MS-PBEl run on PdAuZn (I4mm), +2.25% biaxial strain in the (001) plane finished: density of states within about 0.2 eV of the Fermi level = 0.314 states/eV per atom, mean Fermi velocity = 8.299 10⁵ m/s, energy relative to the unstrained cell = 2.501 meV/atom, mean in-plane stress, positive in tension = 0.443 GPa
rVV10 run on Zr3S2Se4 (R3) finished: elastic constant C13 = 11.46 GPa, elastic constant C33 = 42.80 GPa, elastic constant C44 = 10.54 GPa, Poisson's ratio (Hill average) = 0.240
PBEsol run on K2PbI4 (C2/m, No. 12), lattice parameters set to Rb2PbI4 values (remark: without LO-TO splitting) finished: top optical phonon = 100 cm-1
WC run on SrCuSeF (P4/nmm), +2% uniaxial strain along [110] finished: computed smallest direct gap = 1.039 eV; vs experiment: SrCuSeF (P4/nmm): optical gap 2.8 eV (at an unstated temperature, by optical transmission, on a film)